## Bi2TiO5 [Cmc21]
r²SCAN+rVV10 results
calculated band gap: 3.1 eV

## tetragonal perovskite TaSrO₂N
DFT-HSE06 results
calculated band gap: 2.0 eV
measured: band gap 2.1 eV (tetragonal perovskite, powder, diffuse reflectance)

## Ca₂BiO₆As [Cmc2₁, orthorhombic], start: r²SCAN
GW (G₀W₀@r²SCAN) results
calculated band gap: 5.4 eV

## Co₁₅PbBa₁₆O₄₈ [P1̄, triclinic]
r²SCAN+U results
calculated band gap: 1.5 eV